Calculated properties

| Crystal | Space group | System | Functional | Average volume per atom [A^3/atom] | experiment |
|---|---|---|---|---|---|
| IrCo₂Ni | P3m1, No. 156 | +0.5% uniaxial deformation along [1-100] | PET-OMat-S (machine-learned potential) | 12.1 | - |
| K₂RbBiCl₆ | Fm-3m, No. 225 | under an applied pressure of 4.5 GPa | PET-OMAD-S (machine-learned potential) | 31.3 | - |
| FePtNi₆ | Fm-3m, No. 225 | -4.5% uniaxial deformation along [111] | DFT (PBEsol) | 11.0 | - |
| hexagonal diamond Si | P63/mmc | - | DFT-LDA | 19.7 | Si (Fd-3m): volume = 20.02 Å³/atom (300 K, diffraction) |
| Zn2SnGeO6 | R3 | -0.75% biaxial strain in the (10-10) plane | DFT (PBEsol) | 10.3 | - |
| hexagonal Pt₂Si | - | -3% uniaxial deformation along [1-100] | DFT (PBEsol) | 14.4 | unstrained Pt2Si (I4/mmm): volume = 15.49 Å³/atom (diffraction) |
| BiCuSeO | P4/nmm, No. 129 | under an applied pressure of 5 GPa | PET-OMat-S (machine-learned potential) | 16.7 | - |
| TiTa₂Si₆ | C222, No. 21 | - | DFT-LDA | 13.9 | - |
| Ca₂SnO₄ | P2₁/c, No. 14 | - | DFT (PBEsol) | 15.1 | Ca2SnO4 (Pbam): volume = 13.02 Å³/atom (diffraction) |
| stishovite (SiO₂) | - | under an applied pressure of 9 GPa | non-SCC DFTB (tight binding) | 7.3 | SiO2 (P42/mnm) at ambient pressure: volume = 7.77 Å³/atom (diffraction) |
| Co₃Ni₂Si₁₀ | C2/m, No. 12 | - | PET-OMat-S (machine-learned potential) | 12.9 | - |
| LaPdSb₂ | P4/nmm, No. 129 | - | MACE-MPA-0 (machine-learned potential) | 26.3 | - |
| B2 LuHg | - | - | DFT (PBE) | 24.3 | volume = 23.46 Å³/atom (diffraction) |
| Cd₄SSeTe₂ | R3m, No. 160 | +1.5% (0001) biaxial strain | Stillinger-Weber (force field) | 30.5 | - |
| GeO₂ | R32, No. 155 | - | PET-OMat-S (machine-learned potential) | 19.4 | GeO2 (P42/mnm): volume = 9.26 Å³/atom (diffraction) |
| cubic perovskite LaAlO₃ | - | -0.8% (001) biaxial strain | DFT (PBE) | 11.0 | unstrained LaAlO3 (Pm-3m): volume = 11.11 Å³/atom (diffraction) |
| Hf₃Si₃N₈ | R3, No. 146 | - | DFT (PBEsol) | 11.5 | - |
| NiCu₇ | Fm-3m, No. 225 | - | PET-OMat-S (machine-learned potential) | 11.6 | - |
| ordered Ge₀.₂₅Si₀.₇₅O₂ | P2/m, No. 10 | -0.8% uniaxial deformation along [100] | PET-OMat-S (machine-learned potential) | 8.4 | - |
| Ti₂PtNiSi₄ | Pm, No. 6 | +1.6% (001) biaxial strain | DFT (PBE) | 15.2 | - |
| ScNbB2 | Pmc21 | - | DFT (PBEsol) | 12.0 | - |
| wurtzite InSb | P6₃mc, No. 186 | - | TPSS | 35.9 | InSb (F-43m): volume = 33.85 Å³/atom (diffraction) |
| Ti2CO2 | I-4m2 | at 12 GPa | MACE-MPA-0 (machine-learned potential) | 11.4 | - |
| Ga₃V₃N₈ | P-6, No. 174 | -1.6% uniaxial deformation along [11-20] | DFT (PBEsol) | 12.8 | - |
| B₂NAs | P3m1, No. 156 | under an applied pressure of 2 GPa | GFN1-xTB (tight binding) | 10.4 | - |
| HfS₃ | P2₁/m, No. 11 | +4.5% (001) biaxial strain | DFT-LDA | 20.3 | - |
| CuRhO₂ | R-3m, No. 166 | under an applied pressure of 6 GPa | DFT (PBEsol) | 10.3 | CuRhO2 (R-3m) at ambient pressure: volume = 11.71 Å³/atom (diffraction) |
| GeSiS₂Se₂ | C2, No. 5 | C2 ordering, 50% unlike pairs | PET-OMAD-S (machine-learned potential) | 24.4 | - |
| Al₃AsSb₂ | Cm, No. 8 | - | PET-OMat-S (machine-learned potential) | 27.9 | - |
| Ba₂TiTaO₆ | P4/mmm, No. 123 | +1.6% uniaxial deformation along [001] | revPBE | 14.0 | - |
| 3R-MoSSe | - | - | rev-vdW-DF2 | 19.2 | - |
| CdS | Cmc2₁, No. 36 | - | DFT (PBE) | 26.2 | CdS (F-43m): volume = 24.81 Å³/atom (diffraction) |